Computed values

compound & symmetry & case & measured & method & remark & result \\
\hline
hexagonal Lu5Ge3 & P6_3/mcm, hexagonal & - & a = 8.24, c = 6.17 Å (hexagonal) & r2SCAN+D3 & - & lattice constant a 8.206 Å; lattice constant c 6.145 Å \\
cubic zinc telluride & - & on the r2SCAN+rVV10 structure & band gap = 2.3 eV (zincblende) & mBJ & - & calculated band gap 2.5 eV \\
orthorhombic LuNi & Pnma, orthorhombic & - & - & vdW-DF3-opt2 & - & volume 18 Å³ per atom \\
cadmoindite (cadmium thioindate) & - & on the r2SCAN structure & smallest direct gap = 2.62 eV (300 K, absorption) & r2SCAN0 & - & calculated least direct gap 3.36 eV \\
MgGa2S4 & C2/c & - & - & PBE0 & - & calculated least direct gap 3.91 eV \\
ferrosilite (iron(II) metasilicate) & Pbca, orthorhombic & - & shear modulus = 54 GPa (ferrosilite), Poisson's ratio = 0.28 (295 K, Voigt-Reuss-Hill average of measured elastic constants) & PBE0 & - & isotropic shear modulus 50.8 GPa; isotropic Young's modulus 125 GPa; isotropic Poisson's ratio 0.227; elastic constant C11 131 GPa; elastic constant C12 45.8 GPa; elastic constant C13 25.0 GPa \\
Ruddlesden–Popper Sr3Ti2O7 & I4/mmm & - & - & PBE+D3 & - & formation energy -3.2 eV per atom \\
scheelite-type BaWO4 & I41/a & - & refractive index = 1.84 & DFT (PBE) & of the electrons alone, at long wavelengths & refractive index 1.84; birefringence 0.00192 \\
rock-salt NbC & Fm-3m & - & - & r2SCAN meta-GGA & the same as its TO mode, since it is a metal in this method & LO phonon at Γ 511 cm⁻¹ \\
cubic ZrTe3O8 & Ia-3, cubic & - & - & PBE+D3 & - & formation energy -1.7 eV per atom \\
cristobalite-type BPO4 & I-4 & - & volume = 10.38 Å³/atom (diffraction) & BLYP & - & volume 11 Å³ per atom \\
chalcopyrite silver gallium disulfide & I-42d, tetragonal & - & a = 5.763, c = 10.313 Å (chalcopyrite, single crystal, 298 K, single-crystal x-ray diffraction) & HSEsol & - & lattice constant a 5.680 Å; lattice constant c 10.394 Å \\
argutite (germanium(IV) oxide) & - & - & volume = 9.21 Å³/atom (diffraction) & rev-vdW-DF2 & - & volume 10 Å³ per atom \\
orthorhombic LaRh & Cmcm, orthorhombic & - & - & optB86b-vdW & - & volume 23 Å³ per atom \\
pyrochlore neodymium zirconium oxide & - & - & - & r2SCAN meta-GGA & the highest polar mode's & TO phonon at Γ 497 cm⁻¹ \\
NaBaP3O9 & P212121 & - & a = 5.785, b = 11.055, c = 12.278 Å (diffraction, on the paper's own axes) & DFT (PBE) & - & lattice constant a 5.900 Å; lattice constant b 11.272 Å \\
orthorhombic KGaSnSe4 & I222, orthorhombic & - & - & rVV10 & - & volume 31 Å³ per atom \\
orthorhombic diantimony trisulfide & - & - & a = 11.32, b = 3.833, c = 11.233 Å (diffraction, on the paper's own axes) & optB86b-vdW & - & lattice constant a 11.365 Å; lattice constant b 3.865 Å; lattice constant c 11.081 Å \\
BiMg2VO6 & Pnma & - & - & PBE+U & - & static dielectric constant 13 \\
hexagonal LuCo3B2 & P6/mmm, hexagonal & - & - & r2SCAN+rVV10 & - & formation energy -0.5 eV per atom \\
orthorhombic YFO & - & - & - & DFT-LDA & - & formation energy -2.7 eV per atom \\
L21 Pd2ZrIn & - & on the r2SCAN structure & - & RPA & - & cohesive energy 4.66 eV per atom \\
cubic CoPt3 & Pm-3m, cubic & - & saturation moment per atom = 0.7 μB & PBE0 & - & magnetic moment 0.9 μB per atom \\
triclinic iron(II) pyroborate & P-1, triclinic & - & - & DFT-LDA & - & formation energy -1.9 eV per atom \\